Computed values

monoclinic S2 Se4 Ta2 W1 [No. 8] by rev-vdW-DF2 → average volume per atom 20.6 Å³/atom
monoclinic Co1 Hf2 Si2 [No. 12], ε_biax = -1.5% in the (001) plane by DFT (r2SCAN) → average volume per atom 15.0 Å³/atom
tetragonal Au5 Zn3 [No. 123], ε_biax = +1% in the (001) plane by PET-MAD-S 1.6 (machine-learned potential) → average volume per atom 16.3 Å³/atom
fcc Au, -1.2% uniaxial strain parallel to [110] by MS1 → average volume per atom 16.9 Å³/atom [lab value: unstrained Au (Fm-3m): volume = 16.96 Å³/atom (diffraction)]
orthorhombic C1 N2 O3 Ti12 [No. 35], pressurized to 5 GPa by hybrid DFT (HSE06) → average volume per atom 11.9 Å³/atom
Ca3Ti2O7 [Cmc21], -0.75% biaxial strain in the (001) plane by PET-OMAD-S (machine-learned potential) → average volume per atom 11.7 Å³/atom
orthorhombic As4 Cd5 Cs2 P2 Zn3 [No. 42] by hybrid DFT (HSE06) → average volume per atom 26.0 Å³/atom
cubic Cu1 Pt1 Sc1 Sn1 [No. 216] by DFT (r2SCAN) → average volume per atom 17.0 Å³/atom
Ni2PtAl5 [Imm2] by DFT (r2SCAN) → average volume per atom 13.4 Å³/atom
Sr2PbSnO [P4/mmm] by MACE-MPA-0+D3(BJ) (machine-learned potential) → average volume per atom 25.3 Å³/atom
rhombohedral Br1 Cl1 O6 Tl2 [No. 160] by DFT (PBEsol) → average volume per atom 17.4 Å³/atom
monoclinic Si5 Sn3 Y4 [No. 5] by SevenNet-l3i5 (machine-learned potential) (remark: doubtful: it relaxed to a cell whose proportions differ from the given one's by over 8%) → average volume per atom 22.9 Å³/atom
orthorhombic Co1 Mo1 Si1 [No. 62] by PET-OMat-S (machine-learned potential) → average volume per atom 12.6 Å³/atom
hexagonal Mn3 N1 [No. 182] by rMS-RPBEl (remark: doubtful) → average volume per atom 11.3 Å³/atom
tetragonal Hf3 Y4 [No. 139], ε_biax = +2% in the (001) plane by DFT (PBEsol) → average volume per atom 26.6 Å³/atom
rhombohedral As1 Ga4 In3 P6 [No. 160], ε_biax = +2% in the (0001) plane by hybrid DFT (HSE06) → average volume per atom 23.7 Å³/atom